Task: estimate the LDA result for orthorhombic ordered Cd0.75Hg0.25Se0.5Te0.5 (Amm2).
Answer: calculated band-gap energy 0.00 eV

Task: estimate the PET-OMat-S (machine-learned potential) result for orthorhombic intermetallic CaNi2Pd2Al6 (Amm2).
Answer: enthalpy of formation -0.64 eV per atom

Task: estimate the LDA result for cubic ordered Ta0.5Nb0.5W0.5Mo0.5 (F-43m).
Answer: enthalpy of formation -0.12 eV per atom

Task: estimate the HSE06+D3 result for C5H3BrOS (P21/c).
Answer: cell volume per atom 14.2 Å^3/atom
When it is measured, the volume is 13.64 Å³/atom (100 K, diffraction).

Task: estimate the r²SCAN result for YAu4Ag2 (I4/mmm) (+2% biaxial strain in the (001) plane).
Answer: lattice constant a 7.255 Å, unit-cell edge length c 5.267 Å, mass per unit volume 13.09 g/cc, mean nearest-neighbor separation 2.821 Å, shortest center-to-vertex distance in the Au coordination polyhedron 2.839 Å and maximum distance from Au to its first-shell neighbors 3.312 Å

Task: estimate the GFN1-xTB (tight binding) result for orthorhombic cobalt nickel silicide Co2Ni3Si10 (Immm) (remark: without LO-TO splitting).
Answer: highest-frequency Γ mode without LO–TO splitting 367 1/cm

Task: estimate the LDA result for tetragonal Hf2Fe2Ir2TlGa (P-4m2) (remark: doubtful: it includes the strain energy of another functional's geometry).
Answer: enthalpy of formation -0.38 eV per atom

Q: What does HSE06 give for monoclinic sodium pyrosilicate (P2/c) (+1% isotropic strain within the (001) plane)?
A: The calculated lowest direct band-gap energy E_dir is 5.127 eV.

Q: What does rMS-RPBEl give for rhombohedral intermetallic Hf3Co8Au (R3m)?
A: The density of states within about 0.4 eV of the Fermi energy is 0.884 states/eV per atom, the spin polarization near the Fermi level is -37.99 % and the maximum local spin moment is 1.384 Bohr magnetons.

Q: What does r²SCAN-L give for tetragonal intermetallic ScPt6Ag (P4/mmm) (-0.8% isotropic strain within the (001) plane)?
A: The density of states within about 0.2 eV of the Fermi energy is 0.970 states/eV per atom, the elastic strain energy is 1.794 meV per atom and the ⟨σ∥⟩ (tension positive) is -2.031 GPa.

Task: estimate the r²SCAN result for Sr2SiO4 (I4/mmm).
Answer: lowest zone-centre optic mode frequency (negative when imaginary) 149.8 1/cm

Q: What does r²SCAN give for BaIrRhO6 (P312)?
A: The lattice constant a is 5.290 Å, the unit-cell edge length c is 5.555 Å, the mass per unit volume is 6.519 g/cc, the mean nearest-neighbor separation is 2.028 Å, the shortest center-to-vertex distance in the O coordination polyhedron is 1.942 Å and the maximum distance from O to its first-shell neighbors is 1.962 Å.

Task: estimate the PBEsol result for PdCu (Pmmn).
Answer: cell volume per atom 13.1 Å^3/atom
In the lab, PdCu (Pm-3m) shows a volume of 13.34 Å³/atom (diffraction).

Task: estimate the PET-OMAD-S (machine-learned potential) result for tetragonal intermetallic Cu5Zn4Ga (P4/mmm).
Answer: lowest zone-centre optic mode frequency (negative when imaginary) 63.04 1/cm

Q: What does r²SCAN give for rhombohedral iron zinc zirconium oxide FeZnZr2O6 (R3)?
A: The mass per unit volume is 5.656 g/cc, the mean nearest-neighbor separation is 2.049 Å, the lattice constant a is 5.401 Å, the unit-cell edge length c is 13.93 Å and the mean distance d_avg of the 6 nearest atoms from the Zr site is 2.117 Å.

Task: estimate the PBEsol result for tetragonal intermetallic Ca2MgNi4Ga3 (P-4m2).
Answer: enthalpy of formation -0.37 eV per atom

Task: estimate the PET-OMat-S (machine-learned potential) result for MgHg2Zn2Te5 (C222).
Answer: enthalpy of formation -0.42 eV per atom

Q: What does PBEsol give for rhombohedral mercury tin selenide HgSnSe (R3m)?
A: The harmonic average of the effective mass of holes over crystal directions is 0.435 mₑ.

Task: estimate the PBEsol result for NaCl-type yttrium arsenide.
Answer: cell volume per atom 23.8 Å^3/atom
Experiment gives it a volume of 24.21 Å³/atom (diffraction).

Q: What does LDA give for orthorhombic calcium selenide CaSe2 (Pnnm)?
A: The cell volume per atom is 27.2 Å^3/atom.

Q: What does PBEsol give for tetragonal AuAlGeSe4 (I-4)?
A: The enthalpy of formation is -0.38 eV per atom.

Task: estimate the PET-OMat-S (machine-learned potential) result for CoPS (P21/c).
Answer: cell volume per atom 13.6 Å^3/atom

Q: What does WC give for Sc5Sb4S (I4/m)?
A: The density of states within about 0.2 eV of the Fermi energy is 0.301 states/eV per atom.

Q: What does MACE-MPA-0 (machine-learned potential) give for tetragonal intermetallic WIr2Co (I4/mmm)?
A: The lowest zone-centre optic mode frequency (negative when imaginary) is 110.5 1/cm.

Q: What does MACE-MPA-0 (machine-learned potential) give for rhombohedral copper gallium titanium oxide CuGaTi2O6 (R3)?
A: The enthalpy of formation is -2.41 eV per atom.

Q: What does r²SCAN+D3(BJ) give for orthorhombic C5H5Br2N (Pca21) (at p = 3 GPa)?
A: The lowest zone-centre optic mode frequency (negative when imaginary) is 15.33 1/cm.

Task: estimate the PBEsol result for Ba3CaHf2Se8 (P-3m1).
Answer: cell volume per atom 32.3 Å^3/atom

Task: estimate the r²SCAN result for monoclinic Na2Li4Ac2BiSb3 (Cm).
Answer: harmonic average of the effective mass of holes over crystal directions 0.273 mₑ

Task: estimate the r²SCAN+D3(BJ) result for trigonal HfSn3S6Se2 (P3m1) (-3% isotropic strain within the (10-10) plane).
Answer: calculated lowest direct band-gap energy E_dir 1.030 eV

Task: estimate the r²SCAN+D3(BJ) result for GaB3N4 (Imm2) (at 6 GPa).
Answer: lattice constant a 2.627 Å, b-axis lattice constant 11.99 Å, unit-cell edge length c 4.718 Å, mass per unit volume 3.534 g/cc, mean nearest-neighbor separation 1.493 Å and shortest center-to-vertex distance in the B coordination polyhedron 1.343 Å

Q: What does PBEsol give for LiYbSe2 (R-3m)?
A: The Debye temperature from elastic constants is 257.9 K.

Task: estimate the HISS result for tetragonal intermetallic Pt5Ni2 (I4/mmm) (+1.5% strain along [110], no Poisson relaxation).
Answer: calculated band-gap energy 0.00 eV